compound  symmetry  case  functional  remark  result  experiment
ordered Cs0.5Rb0.5InCl3  Cm  -  PBEsol  doubtful  lattice parameter a 15.06 Å  -
vanadium diboride  R-3m  uniaxially strained by -1.6% along [0001]  SevenNet-0 (machine-learned potential)  -  softest optical mode frequency at q = 0 (negative if unstable) 185.2 cm^-1  -
ScPdCuGe2  I-4m2  -1.2% biaxial strain parallel to (001)  PBEsol  without LO-TO splitting  highest optical phonon frequency at Γ 308 cm^-1  -
ordered Cd0.5Zn0.5Te  Pmm2  -2% biaxial strain parallel to (001)  LDA  -  calculated electronic band gap 0.91 eV  -
barium aluminum sulfide  I422  -  PET-OMat-S (machine-learned potential)  -  elastic stiffness constant C44 17.36 GPa; Poisson's ratio (Hill) 0.263; polycrystalline longitudinal elastic wave velocity v_l 4.399 km/s; transverse wave speed c_T in a polycrystalline solid 2.494 km/s; Debye characteristic temperature from elastic data 277.2 K  -
TiTaRuAl5  P4/mmm  -  HSE06  doubtful: it includes the strain energy of another functional's geometry  formation energy from the elements -0.35 eV atom⁻¹  -
Cs2NaIrCl6  Fm-3m  -  PBEsol  -  cell volume per atom 26.6 Å^3/atom  -
SrMn2Sb2  P-3m1  -  PBEsol  not the ground state  lattice parameter a 4.259 Å; unit-cell parameter c 7.897 Å; density 5.903 g/cm3; ⟨d_NN⟩ 2.737 Å  a = 4.589, c = 7.753 Å (trigonal CaAl2Si2-type, 300 K, hexagonal setting, powder XRD)
SnHfO3  P21/m  -  PET-OMat-S (machine-learned potential)  -  VRH shear modulus G 50.47 GPa; VRH-averaged elastic modulus E 124.9 GPa; Poisson's ratio (Hill) 0.238; polycrystalline longitudinal elastic wave velocity v_l 4.341 km/s; transverse wave speed c_T in a polycrystalline solid 2.546 km/s; Debye characteristic temperature from elastic data 342.9 K  -
LiIBr2  P6_3/mmc  uniaxially strained by +1% along [1-100]  revPBE0  -  calculated electronic band gap 2.56 eV  -
IrBiS  P213  -  PBEsol  without LO-TO splitting  highest optical phonon frequency at Γ 330 cm^-1  highest zone-centre phonon = 328.8 cm⁻¹ (single crystal, 295 K, Raman)
AgCu5  P4/mmm  +1.5% [110] uniaxial strain, lateral dimensions fixed  r2SCAN+SOC  -  density of states within about 0.2 eV of the Fermi energy 0.292 states/eV per atom; ΔE vs. the undeformed cell 1.841 meV atom⁻¹; uniaxial stress (+ tensile, − compressive) 2.900 GPa  -
La2CrMoO8  C2  uniaxially strained by +3% along [001]  PBEsol  -  lattice parameter a 7.420 Å; b lattice parameter 11.62 Å; unit-cell parameter c 5.248 Å; density 5.718 g/cm3; ⟨d_NN⟩ 1.893 Å; minimum first-shell coordination distance d_min of Mo 1.781 Å  -
Ni2AuCu  C2/m  -  rev-vdW-DF2  doubtful  density of states within about 0.4 eV of the Fermi energy 1.201 states/eV per atom  -
ordered SnS0.4Se0.6  I4/mmm  -  PET-MAD-S 1.6 (machine-learned potential)  without LO-TO splitting  highest optical phonon frequency at Γ 184 cm^-1  -
InAl2P2As  Cm  -  PBEsol  -  bulk modulus K 75 GPa  -
Sr2ZnTe2F2  P-4m2  +3.6% biaxial strain parallel to (100)  DD-RSH-CAM  -  calculated lowest direct bandgap 2.682 eV  -
zirconium trialuminide  R-3m  -  revTPSS  -  cell volume per atom 16.9 Å^3/atom  ZrAl3 (I4/mmm): volume = 17.28 Å³/atom (diffraction)
ordered SrMg0.5Zn0.5  R3m  -  PET-OMat-S (machine-learned potential)  -  bulk modulus K 17 GPa  -
Sc3PdNi2  P4/mmm  -  r2SCAN  -  cell volume per atom 16.3 Å^3/atom  -
MoCoAl5  P4/mmm  -  PBEsol  -  elastic stiffness constant C13 96.25 GPa; elastic stiffness constant C33 248.9 GPa; elastic stiffness constant C44 84.69 GPa; maximum local spin moment 0.528 Bohr magnetons; Poisson's ratio (Hill) 0.278; polycrystalline longitudinal elastic wave velocity v_l 7.086 km/s  -
AgCuZnSnTe4  I-4  -  MACE-MPA-0 (machine-learned potential)  -  elastic stiffness constant C44 19.91 GPa; Poisson's ratio (Hill) 0.344; polycrystalline longitudinal elastic wave velocity v_l 3.196 km/s; transverse wave speed c_T in a polycrystalline solid 1.558 km/s; Debye characteristic temperature from elastic data 165.2 K  -
Cs2TeSOF4  Cm  -  PBEsol  -  Debye characteristic temperature from elastic data 128.6 K  -
ordered In0.75Al0.25As0.5Sb0.5  Pmm2  uniaxially strained by +2% along [010]  PET-OMAD-S (machine-learned potential)  -  cell volume per atom 30.1 Å^3/atom  -
ordered In0.5Al2.5N2As  R3  +0.8% biaxial strain parallel to (0001)  r2SCAN  -  lattice parameter a 6.064 Å; unit-cell parameter c 18.03 Å; density 3.952 g/cm3; ⟨d_NN⟩ 1.990 Å; minimum first-shell coordination distance d_min of N 1.833 Å; maximum first-shell N–neighbour separation r_max 1.942 Å  -
TlNbO4  Pnc2  -  r2SCAN  -  density 7.775 g/cm3; ⟨d_NN⟩ 1.947 Å; lattice parameter a 5.358 Å; b lattice parameter 4.930 Å; unit-cell parameter c 5.842 Å; mean Tl-site bond distance (CN = 6) 2.257 Å  -
ZrGaAl2  I4/mmm  at 20 GPa  PBEsol  -  density of states within about 0.2 eV of the Fermi energy 0.293 states/eV per atom; Fermi velocity averaged over the Fermi surface 6.695 10⁵ m/s  -
CsCl-type CoSi  Pm-3m  -2.25% biaxial strain in the (001) plane  GW (G0W0@PBE)  -  density of states within about 0.2 eV of the Fermi energy 0.577 states/eV per atom; spin polarization near E_F -31.45 %  -
WNi2Au  P4/mmm  -  r2SCAN  -  density of states within about 0.2 eV of the Fermi energy 0.577 states/eV per atom; Fermi velocity averaged over the Fermi surface 4.483 10⁵ m/s; intraband plasma frequency ω_p (isotropic average) 5.902 eV; in-plane Drude plasma frequency 6.152 eV; intraband plasma frequency ω_p (E ∥ c) 5.367 eV; orientation-averaged ρλ product 8.605 10⁻¹⁶ Ω m²  -
beta-MoGe2  I4/mmm  -3.6% uniaxial strain along [100], other dimensions held  r2SCAN  -  ⟨d_NN⟩ 2.656 Å; minimum first-shell coordination distance d_min of Ge 2.654 Å; maximum first-shell Ge–neighbour separation r_max 2.768 Å  -
sodium hydroselenide  R-3m  -  LDA  doubtful  direction-averaged hole mass m_h (harmonic mean) 0.536 m_0  -
In4NAs2Bi  R3m  -  PBEsol  -  density of states within about 0.2 eV of the Fermi energy 0.185 states/eV per atom; VRH shear modulus G 16.78 GPa; VRH-averaged elastic modulus E 45.61 GPa; elastic stiffness constant C11 74.98 GPa; elastic stiffness constant C12 42.75 GPa; elastic stiffness constant C13 37.64 GPa  -